We ran r²SCAN on zirconium orthogermanate (#141) and found that its shear modulus is 89 GPa and its Young's modulus is 235 GPa. When BaN5Ta2Y (#123) is calculated with r²SCAN, the shear modulus is 96 GPa and the Young's modulus is 248 GPa. When Cu2O4Si (#121) is calculated with r²SCAN, the shear modulus is 51 GPa and the Young's modulus is 133 GPa. When EuMgPt (Pnma) is calculated with r²SCAN, the shear modulus is 29 GPa and the Young's modulus is 76 GPa. When ReRhRu (#63) is calculated with r²SCAN, the shear modulus is 197 GPa and the Young's modulus is 497 GPa. When O6ThTl2U (#225) is calculated with r2SCAN+U, the shear modulus is 50 GPa and the Young's modulus is 134 GPa. We ran r2SCAN+U on Cd2VO3(PO4) (Cm) and found that its shear modulus is 35 GPa and its Young's modulus is 94 GPa. We ran GGA-PBE on Pd2Ga (Pnma) and found that its shear modulus is 43 GPa and its Young's modulus is 118 GPa. We ran r2SCAN+rVV10 on CdCeF6 (#84) and found that its shear modulus is 31 GPa and its Young's modulus is 81 GPa. We ran r2SCAN+rVV10 on KNb3O8 (Cmcm) and found that its shear modulus is 28 GPa and its Young's modulus is 74 GPa. We ran r²SCAN on F8Pd2Zr (#97) (spin polarization neglected) and found that its shear modulus is 36 GPa and its Young's modulus is 90 GPa. When Hg2Y (#139) is calculated with r²SCAN, the shear modulus is 23 GPa and the Young's modulus is 63 GPa. When BeSiY (#119) is calculated with r²SCAN, the shear modulus is 84 GPa and the Young's modulus is 196 GPa. When BiCaNa (#189) is calculated with r2SCAN+rVV10, the shear modulus is 23 GPa and the Young's modulus is 56 GPa. When Cr2GaN (P63/mmc) is calculated with r²SCAN, the shear modulus is 111 GPa and the Young's modulus is 268 GPa. When rutile manganous fluoride is calculated with r2SCAN+U, the shear modulus is 30 GPa and the Young's modulus is 81 GPa. Experiment gives it a shear modulus of 30 GPa (single crystal, Voigt-Reuss-Hill average of measured single-crystal constants).